Formula; Space group; Case; expt.; Theory; Remark; Result
HfTi3O8; C222; -1.2% uniaxial strain along [010]; -; PET-OMAD-S (machine-learned potential); -; V/N 11.9 A^3/atom
MgO3Zn2; Cm; biaxial ε_∥ = +1%, (010) plane; -; GGA-PBE; -; electron band mass 0.22 m0
HfTa3Si8; Amm2; -; -; PET-OMAD-S (machine-learned potential); -; "G_H 71.96 GPa; polycrystalline Young's modulus (Hill) 187.3 GPa; Poisson's ratio (Hill) 0.301; polycrystalline P-wave velocity 5.366 km s⁻¹; S-wave velocity of the polycrystalline material 2.862 km s⁻¹; Debye temperature from elastic constants 386.8 K"
GeSi3Sn2; Imm2; uniaxial [010] strain of -1%; -; GGA-PBEsol; -; "longest Si bond length in the first coordination shell 2.571 Å; mean transverse normal strain 0.230 %"
FeMnTiV; P4mm; pressurized to 5 GPa; -; GGA-PBEsol; -; V/N 11.8 A^3/atom
MgZnO2; P-4m2; -; -; LDA; doubtful: it includes the strain energy of another functional's geometry; ΔH_f -2.28 eV per atom
hexagonal delafossite copper scandium oxide; -; -; CuScO2 (3-layer polytype, R-3m): optical gap 3.88 eV (powder, UV-vis absorption spectra); HSE; -; calculated direct gap E_g,dir 3.765 eV
ordered Zr0.5Ti0.5WSi2; Pm; biaxial ε_∥ = -0.75%, (001) plane; -; r²SCAN; -; density of states N(E) averaged over approximately E_F ± 0.2 eV 0.614 states/eV per atom
MoN2; P63/mmc; -; -; GGA-PBEsol; -; "density 7.369 g cm⁻³; mean nearest-neighbour (NN) spacing 1.611 Å; lattice parameter along the a axis 2.892 Å; unit-cell parameter c 7.712 Å; Mo-site bond length averaged over the 6 nearest neighbours 2.080 Å"
MgOsTaZn; P4mm; pressurized to 8 GPa; -; revTPSS; -; "density of states N(E) averaged over approximately E_F ± 0.2 eV 0.459 states/eV per atom; average Fermi velocity 4.440 10⁵ m/s"
C3GeSi2; I-4m2; constrained to the PbSi2C3 lattice; -; GGA-PBEsol; -; lowest optical-branch frequency at the BZ center (negative for an imaginary mode) 220.5 cm^-1
CoNi2SO6; R3; -; -; SevenNet-l3i5 (machine-learned potential); -; lowest optical-branch frequency at the BZ center (negative for an imaginary mode) 127.7 cm^-1
Al2GaN6Sc3; Cm; [100]–[001] shear strain: +1.12%; -; r²SCAN; -; calculated direct gap E_g,dir 3.252 eV
AlGa2In3N6; P3m1; uniaxial [11-20] strain of +3%; -; GFN1-xTB (tight binding); -; "strain energy 3.919 meV per atom; uniaxial normal stress (compression negative) 2.929 GPa"
N2WZr; P-6m2; -; -; WC; -; "density of states N(E) averaged over approximately E_F ± 0.2 eV 0.153 states/eV per atom; average Fermi velocity 2.805 10⁵ m/s"
Fe2PtNiB2; Fmm2; -; -; revPBE; doubtful: it includes the strain energy of another functional's geometry; ΔH_f -0.17 eV per atom